Computed values

| Formula | Symmetry | System | Method | Remark | Result | experiment |
|---|---|---|---|---|---|---|
| ordered Al0.5Ga0.5As | Cm, monoclinic | (010) facet, d_slab = 6.0 Å | r2SCAN | doubtful: it includes the strain energy of another functional's geometry | specific surface energy 0.75 J m⁻² | - |
| L21 AlFeCo2 | - | point defect Cr_Fe, site fraction 1/8 | PBEsol | - | ΔE_sub 0.56 eV | - |
| AlNiY | P-62m, hexagonal | - | PBE | - | N(E) within ~0.4 eV of EF 0.745 states/eV per atom | - |
| CdI2-type magnesium diiodide | - | - | rev-vdW-DF2 | - | elastic constant C44 5.95 GPa; isotropic Poisson ratio (VRH) 0.256 | - |
| GeSi2 | P3m1, trigonal | point defect Ga_Si (next to 3 Ge and 1 Si), site fraction 1/16 | LDA | - | ΔE_sub 0.38 eV | - |
| β-trigermanium tetranitride | P6_3/m, hexagonal | (0001) facet, d_slab = 7.8 Å | PBEsol+D3(BJ) | - | ionization energy 5.82 eV | - |
| wurtzite zinc telluride | P6_3mc, hexagonal | point defect Mg_Zn, +0.8% (0001) epitaxial strain, dopant fraction 1/18 | LDA | - | theoretical widest DOS gap near the Fermi level EF 1.003 eV; theoretical energy separation between the highest filled and lowest empty states 1.003 eV | ZnTe (P63mc): band gap 2.3 eV (nanostructure, micro-photoluminescence of single nanowires at room temperature) |
| Ti4CN3 | R-3m | neutral C-on-N antisite (site 2 of 2), 32-atom cell | PBEsol | - | mean outward displacement of first-shell atoms from the defect site -0.006 angstrom; maximum atomic displacement in the host lattice 0.015 angstrom | - |
| SnGe2Sb6Te12 | - | two-dimensional (2D) nanosheet | PBE | - | formation energy -0.12 eV atom⁻¹ | - |
| 1T-titanium(IV) selenide | - | two-dimensional (2D) nanosheet, 4-layer stack | PBE+D3(BJ) | - | cleavage energy 0.61 J m⁻² | - |
| Rh2CdPb3 | Fmm2 | - | SevenNet-0 (machine-learned potential) | - | formation energy -0.12 eV atom⁻¹ | - |
| Sb2S3 | - | sheet | HSE06@PBE | - | ionization energy 5.87 eV | - |
| Ag2In5 | C2/m | (001) surface, 7.1 Å film | PBEsol | - | E_vac − EF 4.21 eV | - |
| HfTiSi4 | Amm2 | Ga substituting for Si (site 3 of 4), 12.5% Ga | PBE | - | N(E) within ~0.4 eV of EF 0.257 states/eV per atom | - |
| ordered Mg0.5Cd0.5S0.5Se0.5 | P3m1, trigonal | (11-20) facet, d_slab = 8.4 Å | PBE | - | average nearest-neighbor distance 2.490 angstrom; slab thickness between the outermost nuclei 7.076 angstrom; shortest interatomic contact 2.389 angstrom | - |
| Ti2HfSr3O9 | P4/mmm, tetragonal | point defect Bi_Sr (site 2 of 2), site fraction 1/6 | PBE | doubtful: the moment doesn't fit the electron count, so bands are partly filled on this k-mesh | theoretical widest DOS gap near the Fermi level EF 2.010 eV; theoretical energy separation between the highest filled and lowest empty states 0.000 eV | - |